Computed values

Compound & Symmetry & Functional & Volume [Å³ per atom] & expt. \\
\hline
monoclinic CuRhS4 & P21/c, No. 14 & r²SCAN & 16 & - \\
B2O3-I & - & PBE & 10 & volume = 9.05 Å³/atom (diffraction) \\
trigonal CrI2 & P-31c, No. 163 & r2SCAN+rVV10 & 32 & CrI2 (Cmc21): volume = 33.43 Å³/atom (diffraction) \\
rhombohedral NaGd3F10 & R3, No. 146 & PBE & 13 & - \\
orthorhombic K2CuSb & Cmcm, No. 63 & PBE & 33 & - \\
CoMnF4 & Cmmm & r2SCAN+U & 12 & - \\
cubic BaCuP & P213, No. 198 & r2SCAN+rVV10 & 23 & - \\
Li2AuF5 & P21/c & r²SCAN & 12 & - \\
hexagonal Lu3Cd & P63/mmc, No. 194 & r²SCAN & 26 & - \\
Pb2PtBr6 & P21/c & r2SCAN+rVV10 & 31 & - \\
tetragonal Mn2SnO6 & P42/mnm, No. 136 & r2SCAN+U & 10 & - \\
Be2(HSO4)2(SO4) & C2 & PBE & 14 & - \\
hexagonal YAlO3 & P63cm, No. 185 & r²SCAN & 12 & YAlO3 (P63/mmc): volume = 12.34 Å³/atom (diffraction) \\
trigonal MgMoO4 & P3121, No. 152 & r2SCAN+U & 20 & MgMoO4 (C2/m): volume = 13.23 Å³/atom (293 K, diffraction) \\
monoclinic Eu5Nb4MoO20 & C2/c, No. 15 & r²SCAN & 13 & - \\
PoSeS & R3m & r2SCAN+rVV10 & 28 & - \\
MgV2O6 & C2/m & PBE & 15 & - \\
monoclinic Gd(OH)S & P21/m, No. 11 & r2SCAN+rVV10 & 16 & - \\
tetragonal Mg4CoNi3Si4 & P-42m, No. 111 & r²SCAN & 15 & - \\
Li2ScCuAs2 & P3m1 & r²SCAN & 15 & - \\
orthorhombic ordered W0.5Mo0.5Ru & Pmm2, No. 25 & r²SCAN & 15 & - \\
trigonal TaVMo2C4 & P-3m1, No. 164 & r²SCAN & 10 & - \\
monoclinic Sr2ZrTiO6 & P21/c, No. 14 & r²SCAN & 13 & - \\
rhombohedral Hg3AlF6 & R-3m, No. 166 & r²SCAN & 17 & - \\
orthorhombic CsRbPa2Se6 & Amm2, No. 38 & r²SCAN & 33 & - \\
PbZnOF2 & Cmcm & r2SCAN+rVV10 & 14 & - \\
monoclinic LuHS2 & P21/m, No. 11 & r²SCAN & 18 & - \\
trigonal CdFeInS4 & P3m1, No. 156 & r²SCAN & 22 & - \\
rhombohedral Tl4PbTe3 & R-3m, No. 166 & r2SCAN+rVV10 & 34 & Tl4PbTe3 (I4/mcm): volume = 31.96 Å³/atom (diffraction) \\
MnSb2Te4 & R-3m & r2SCAN+rVV10 & 30 & - \\
defect stannite ZnGa2Se4 & - & HSEsol & 23 & - \\
rhombohedral NaLiOs2O6 & R32, No. 155 & r²SCAN & 11 & - \\